formula & symmetry & case & method & remark & atomic volume [Å³ per atom] & expt. \\
\hline
tetragonal Ta$_2$HfO$_4$ & I4$_1$/amd & - & PET-OMat-S (machine-learned potential) & doubtful: this method may have relaxed the cell to another structure than the given one & 11.5 & - \\
orthorhombic Al$_4$InN$_5$ & Imm2 & - & LDA & - & 11.0 & - \\
tetragonal Pt$_2$WMg & P4/mmm & - & PBEsol & - & 15.3 & - \\
orthorhombic SrGeSn$_2$O$_6$ & Imm2 & - & SevenNet-0+D3(BJ) (machine-learned potential) & - & 13.8 & - \\
monoclinic Al$_2$In$_3$SbTe$_6$ & C2/m & - & PET-MAD-S 1.6 (machine-learned potential) & - & 29.8 & - \\
orthorhombic Ni$_8$V$_3$Nb & Immm & - & PBEsol & - & 11.6 & - \\
PbHf$_2$C MAX phase & - & -1.5% isotropic strain within the (0001) plane & PET-MAD-S 1.6 (machine-learned potential) & - & 17.5 & - \\
cubic Ca$_3$MgO$_4$ & P$\bar{4}$3m & - & MACE-MPA-0 (machine-learned potential) & - & 16.6 & - \\
orthorhombic HfAl$_2$N & Immm & - & r2SCAN+D3(BJ) & - & 14.0 & - \\
tetragonal Mo$_2$Si & I4/mmm & - & r2SCAN-L & - & 14.6 & - \\
monoclinic InTlCl$_2$F$_4$ & C2/m & - & PET-MAD-S 1.6 (machine-learned potential) & - & 17.8 & - \\
tetragonal Al$_5$P$_4$Sb & I$\bar{4}$ & -1.5% isotropic strain within the (001) plane & PET-OMAD-S (machine-learned potential) & - & 21.6 & - \\
HfSnS2Se2 & Cm & - & rVV10 & doubtful: it relaxed to a cell whose proportions differ from the given one's by over 8% & 25.3 & - \\
tetragonal Zn$_4$Ti$_2$La & I4/mmm & - & PET-OMat-S (machine-learned potential) & - & 18.3 & - \\
HfTa2 & P-6m2 & - & HSE06 & - & 19.4 & - \\
L12 ZrRh3 & Pm-3m & - & LDA & - & 14.6 & volume = 15.14 Å³/atom (diffraction) \\
monoclinic In$_3$ZnBa$_2$ & Cm & - & r²SCAN & - & 31.0 & - \\
GaAl3N4 & Amm2 & +1% uniaxial strain along [100] & r2SCAN-L & - & 10.7 & - \\
orthorhombic MoS$_3$ & Imma & -2% isotropic strain within the (001) plane & r2SCAN+SOC & - & 19.1 & - \\
Al2CoRh3Ni2 & Fmmm & - & r²SCAN & doubtful & 12.5 & - \\
cubic CuNiTe & F$\bar{4}$3m & -1% isotropic strain within the (001) plane & r2SCAN+SOC & - & 16.4 & - \\
tetragonal ZrHfN$_2$O & I4mm & pressure: 9 GPa & PET-OMat-S+D3(BJ) (machine-learned potential) & - & 16.5 & - \\
Sc2InAlGaN5 & Cm & - & PET-MAD-S 1.6 (machine-learned potential) & - & 10.6 & - \\
palmierite-type V$_2$Ba$_3$O$_8$ & - & +0.75% strain applied along the [1$\bar{1}$00] axis & r2SCAN+D3(BJ)-ATM+SOC & - & 15.8 & unstrained V2Ba3O8 (R-3m): volume = 15.70 Å³/atom (diffraction) \\